Computed values

r2SCAN run on ZrLiRb2OF5 [I4mm] finished: volume = 15.3 A^3/atom
HSE06+D3 run on LuScSe2BrCl [Pmm2], on the lattice of LuScS2BrCl finished: calculated Eg = 2.45 eV
LDA run on La2Br4ICl [Amm2] (remark: doubtful: it relaxed to a cell whose proportions differ from the given one's by over 8%) finished: calculated Eg = 2.16 eV
PBEsol run on GaRhBa [P4/nmm], in the SrRhGa lattice finished: D(E) averaged from about 0.2 eV below to about 0.2 eV above EF = 0.481 states/eV per atom
RPA@r²SCAN run on BaSnF4 (barium tin tetrafluoride) [Amm2] finished: enthalpy of formation = -3.17 eV per atom
r2SCAN run on Pd7Ti [I4/mmm], ε_biax = -1.2% in the (100) plane (remark: without LO-TO splitting) finished: top zone-centre optical mode = 229 1/cm
r2SCAN run on AgIr2Mg3 [P4/mmm] finished: resistivity ρ at 300 K = 6.2 uOhm cm
optB88-vdW run on TiSi3C4 [Cm] finished: calculated Eg = 1.43 eV
r2SCAN run on RbNaZnO2 [C2/c] finished: volume = 15.6 A^3/atom
PBEsol run on V2MoFe [F-43m] finished: volume = 12.7 A^3/atom
LDA run on ε-triiron nitride finished: D(E) averaged from about 0.2 eV below to about 0.2 eV above EF = 0.858 states/eV per atom, DOS spin polarization near EF = -41.05 %, maximum site-projected spin moment = 1.879 Bohr magnetons [lab value: ordered moment = 2 μB (powder, for Fe, SQUID magnetometry)]
HSE06 run on NiSi (nickel monosilicide) [Immm] (remark: doubtful: it relaxed to a cell whose proportions differ from the given one's by over 8%; without LO-TO splitting) finished: top zone-centre optical mode = 489 1/cm [lab value: NiSi (Pnma): highest zone-centre phonon = 398 cm⁻¹ (film, Raman scattering at room temperature)]
PBEsol run on AlBNP [Pmm2], -1.2% strain applied along the [001] axis finished: D(E) averaged from about 0.2 eV below to about 0.2 eV above EF = 0.163 states/eV per atom, average Fermi velocity = 8.712 10⁵ m/s, polarization-averaged intraband plasma energy = 5.679 eV, direction-averaged ρλ = 14.61 10⁻¹⁶ Ω m²
PBE0@PBE run on Ga3P2As [P3m1], ε_biax = -1.5% in the (0001) plane finished: calculated min. direct gap = 2.936 eV
r2SCAN run on AgScS2 [P-421m] finished: enthalpy of formation = -1.41 eV per atom
r2SCAN run on In2CdGeO6 [R-3] finished: calculated min. direct gap = 1.694 eV
LDA run on Al2In2AsBi3 [Pmm2] finished: Debye temperature (elastic) = 199.2 K
PET-OMat-S (machine-learned potential) run on eta-Sn4Au [Ccce], ε = +1.6% along [001], all other strain components zero finished: wavenumber of the lowest-lying optical phonon at the Brillouin zone centre (negative if imaginary) = 27.17 1/cm
r2SCAN run on ZnMgSr2 [R3m] finished: basal-plane ρλ = 13.14 10⁻¹⁶ Ω m², ρλ figure of merit for c-axis transport = 18.09 10⁻¹⁶ Ω m²
MACE-MPA-0 (machine-learned potential) run on CuAu [Pm-3m] finished: enthalpy of formation = -0.04 eV per atom [lab value: CuAu (P4/mmm): formation enthalpy = -18 kJ/mol, or -0.0932 eV per atom (at 320 K, by liquid tin solution calorimetry)]
HISS run on Ni2InSi2 [I4/mmm], in the MgNi2Si2 lattice finished: D(E) averaged from about 0.2 eV below to about 0.2 eV above EF = 0.396 states/eV per atom
MACE-MPA-0 (machine-learned potential) run on GeSi7C2 [R3m] finished: wavenumber of the lowest-lying optical phonon at the Brillouin zone centre (negative if imaginary) = 68.74 1/cm
vdW-DF-cx run on Cd2YSbO6 [R3] finished: reciprocal of the direction-averaged inverse hole effective mass = 3.160 m_e
r2SCAN run on RuLiP2O6 [R3] (remark: without LO-TO splitting) finished: top zone-centre optical mode = 1178 1/cm